Computed values

When MgPb (space group Pmma) (-1.5% biaxial strain in the (001) plane) is calculated with r²SCAN, the atomic volume is 25 A^3/atom.
When TiO2 (phase not stated) is measured, the band gap is 3.0 eV (298 K). We ran HSE on cubic titanium(IV) oxide (space group Fm-3m) and found that its calculated band gap is 2.5 eV.
When tetragonal YSc2InN4 (space group I-4m2) (ε_biax = +1.5% in the (001) plane, all other strains zero) is calculated with HSEsol, the calculated band gap is 1.8 eV.
When monoclinic ordered Cd0.5Hg0.5S (space group C2) is calculated with GGA-PBE, the atomic volume is 24 A^3/atom.
When tetragonal TiNi15Al4 (space group P4/mmm) is calculated with EAM (force field), the atomic volume is 12 A^3/atom.
We ran HSE on tetragonal NaCuSe (space group P4/nmm) and found that its calculated band gap is 1.3 eV.
In experiments on CdTe (F-43m), the volume is 34.01 Å³/atom (diffraction). When hexagonal cadmium(II) telluride is calculated with r²SCAN+D3(BJ), the atomic volume is 35 A^3/atom.
When orthorhombic Ba2ScTaO6 (space group Pmm2) (-3% uniaxial deformation along [100]) is calculated with GGA-PBEsol, the atomic volume is 14 A^3/atom.
We ran LDA on tetragonal AgAuSb (space group P4/nmm) and found that its atomic volume is 22 A^3/atom.
We ran GGA-PBEsol on tetragonal In5AlP6 (space group P-4m2) (at 3 GPa) (remark: doubtful) and found that its static dielectric constant κ is 13.
We ran LDA on hexagonal MnZn3 (space group P-6m2) (remark: not the ground state) and found that its net spin moment is 0.3 μB/atom.
Experimentally, CdGa2Se4 (I-4) has a bulk modulus of 41.5 GPa (experimental value quoted from Grzechnik et al.). We ran PET-OMAD-S (machine-learned potential) on defect chalcopyrite cadmium selenogallate and found that its bulk elastic modulus is 36 GPa.
We ran GFN1-xTB (tight binding) on InGaN2 (space group P3m1) (-0.75% uniaxial strain along [1-100]) and found that its strain energy is 0.260 meV per atom and its tension-positive uniaxial stress is -0.757 GPa.
When an atomically thin sheet of LiCuBr2 (uniaxially strained in-plane by +0.5%, normal to a shortest lattice vector) is calculated with GGA-PBE (remark: doubtful: the reference from which the result counts may be unsound), the ionization energy is 5.5 eV.
We ran GGA-PBE on orthorhombic ordered W0.75Mo0.25O3 (space group Pmmm) (-1% uniaxial deformation along [100]) and found that its maximum first-shell bond length around oxygen is 1.916 Å and its mean transverse normal strain is 0.070 %.
Measurements on SiC (4H, P63mc) find a band gap of 3.23 eV (300 K). When 14H-SiC (space group P3m1) is calculated with HSE06@PBE, the calculated band gap is 2.8 eV.